Crystal & Space group & Case & Functional & Remark & Result & experiment \\
\hline
Rn & No. 225 & - & LDA & - & strong-absorption onset (α = 10 μm⁻¹) 5.409 eV; spectral reflectance at 589 nm 6.026 %; index of refraction at 589 nm 1.651; extinction coefficient at 589 nm 0.000; index of refraction at 193 nm 2.151; extinction coefficient at 193 nm 0.341 & - \\
Al$_{2}$In$_{2}$As$_{3}$Sb & No. 42 & - & SCAN+rVV10 & - & calculated bandgap energy 0.78 eV & - \\
PtCo$_{3}$Mn$_{4}$ & No. 123 & in the Mn$_{4}$Co$_{3}$Ni lattice & HSE06 & doubtful: the cells may be in different spin or electronic states, so their differences needn't come from the stated change & density of states N(E) averaged over approximately E$_{F}$ ± 0.2 eV 0.327 states/eV per atom; spin polarization around the Fermi energy 16.75 %; highest spin magnetic moment among all atomic sites 3.670 Bohr magnetons & - \\
NbTaSc$_{2}$O$_{8}$ & No. 3 & - & SCAN & - & average electron effective mass 2.01 m_e & - \\
Ga$_{3}$ZnMg$_{2}$Sr$_{2}$Si$_{4}$ & No. 8 & - & HSE06 & - & mean atomic volume 20.6 Å³ per atom & - \\
Ca2LaNaSe4 & Cmmm & - & PBEsol & - & mean atomic volume 26.5 Å³ per atom & - \\
Ni$_{2}$Ge & No. 189 & (0001) biaxial strain, ε = +1% & PET-OMat-S (machine-learned potential) & - & strain energy 1.153 meV atom⁻¹; mean in-plane stress (negative in compression) 1.627 GPa & - \\
InSc$_{2}$O & No. 166 & - & MACE-MPA-0 (machine-learned potential) & - & bulk modulus 99 GPa & - \\
AsTe & No. 225 & - & r2SCAN+D3(BJ) & - & mean atomic volume 25.2 Å³ per atom & - \\
Au$_{3}$AgNi$_{8}$ & No. 187 & in the Ni$_{8}$AgIn$_{3}$ lattice & PBEsol & - & average distance from each atom to its closest neighbor 2.480 Å; Au-site bond length averaged over the 11 nearest neighbours 2.637 Å & - \\
ScTiPbN & P63mc & - & PBEsol & - & density of states N(E) averaged over approximately E$_{F}$ ± 0.4 eV 0.548 states/eV per atom & - \\
Y$_{8}$Te$_{3}$ & No. 166 & - & rMGGAC & - & calculated bandgap energy 0.00 eV & - \\
SiC$_{2}$N$_{4}$ & No. 224 & (001) biaxial strain, ε = +2% & HSE06 & doubtful & hole eff. mass (directional harmonic avg.) 0.848 m_e & - \\
C$_{18}$Br$_{2}$F$_{10}$N$_{2}$S$_{2}$ & No. 14 & at 2 gigapascals & r2SCAN+D3(BJ)-ATM & - & mean atomic volume 12.6 Å³ per atom & C18Br2F10N2S2 (P21/c) at ambient pressure: volume 14.10 Å³/atom (110 K, diffraction) \\
Ta$_{2}$Te$_{8}$ICl & No. 5 & - & rev-vdW-DF2 & - & enthalpy of formation -0.36 eV atom⁻¹ & - \\
ScLuP$_{2}$ & No. 166 & - & OFR2 & - & density of states N(E) averaged over approximately E$_{F}$ ± 0.2 eV 0.112 states/eV per atom & - \\
SrBaSi$_{4}$ & No. 10 & - & r2SCAN & - & calculated bandgap energy 0.00 eV & - \\
InFeZr$_{2}$ & No. 123 & - & r2SCAN & doubtful: it relaxed to a cell whose proportions differ from the given one's by over 8% & net magnetic moment μ 0.23 μ_B/atom & - \\
Zr3Se2 & I4/mmm & - & MS-PBEl & doubtful: it includes the strain energy of another functional's geometry & enthalpy of formation -1.07 eV atom⁻¹ & - \\
ZnNi$_{2}$Y$_{2}$ & No. 71 & sheared by +1.5% between the [100] and [010] axes & HSE06 & - & calculated bandgap energy 0.00 eV & - \\
HfZrSe$_{2}$Te$_{2}$ & No. 10 & uniaxial strain ∥ [100]: -1.5% & LDA & - & mean atomic volume 25.4 Å³ per atom & - \\
Zn$_{4}$Rh$_{8}$CdMgSi$_{2}$ & No. 139 & sheared by +4.5% between the [001] and [100] axes & HSE06 & - & density of states N(E) averaged over approximately E$_{F}$ ± 0.4 eV 0.251 states/eV per atom; strain energy 8.820 meV atom⁻¹; shear stress 4.530 GPa & - \\
Ti$_{2}$Se$_{3}$Te & No. 187 & uniaxial strain ∥ [0001]: +1.2% & rev-vdW-DF2 & - & mean atomic volume 23.2 Å³ per atom & - \\
monoclinic Hg4Mg4TeSSe6 & Cm, No. 8 & - & MACE-MPA-0 (machine-learned potential) & - & G$_{VRH}$ 14.28 GPa; aggregate Young's modulus Y (VRH) 38.24 GPa; Poisson's ratio (Voigt–Reuss–Hill average) 0.338; polycrystalline P-wave velocity 3.283 km/s; shear sound speed (polycrystalline) 1.623 km/s; Debye temperature from elastic constants 175.8 K & - \\
Sn$_{6}$PdCa & No. 123 & - & WC & - & mean atomic volume 27.2 Å³ per atom & - \\
Al$_{2}$Si$_{4}$Se$_{11}$ & No. 2 & - & r2SCAN+D3(BJ) & - & enthalpy of formation -0.49 eV atom⁻¹ & - \\
CsRbNaYCl6 & F-43m & -2.4% biaxial strain in the (001) plane, other dimensions held & PBEsol & - & strain energy 7.173 meV atom⁻¹; mean in-plane stress (negative in compression) -1.572 GPa & - \\
fcc Ar & - & at 8 gigapascals & HSE06+D3 & - & calculated smallest valence-to-conduction band gap at the same k-point 11.28 eV & Ar (solid, Fm-3m) at ambient pressure: band gap 14.17 eV (Wannier exciton series limit, exciton absorption spectra) \\
Zn$_{2}$HgBeSe$_{4}$ & No. 160 & uniaxial strain ∥ [0001]: +1% & PBEsol & - & mean atomic volume 22.6 Å³ per atom & - \\
Chevrel-phase UMo6S8 & - & - & SOGGA11 & - & density of states N(E) averaged over approximately E$_{F}$ ± 0.4 eV 0.469 states/eV per atom; spin polarization around the Fermi energy 76.99 %; highest spin magnetic moment among all atomic sites 2.076 Bohr magnetons & - \\
D022 Al$_{3}$Nb & No. 139 & - & r2SCAN & - & lattice parameter along the a axis 3.834 Å; unit cell dimension c 8.578 Å; crystallographic density D$_{x}$ 4.579 g/cm3; average distance from each atom to its closest neighbor 2.711 Å; smallest first-neighbour distance of aluminum 2.711 Å; distance from Al to its farthest first-shell neighbor 2.876 Å & a = 3.845, c = 8.601 Å (D0_22); Al3Nb (DO22, I4/mmm): density 4.5 g/cm³ (approximate) \\
Ga$_{5}$PAs$_{4}$ & No. 166 & - & MS-PBEl & doubtful: it includes the strain energy of another functional's geometry & enthalpy of formation 0.00 eV atom⁻¹ & - \\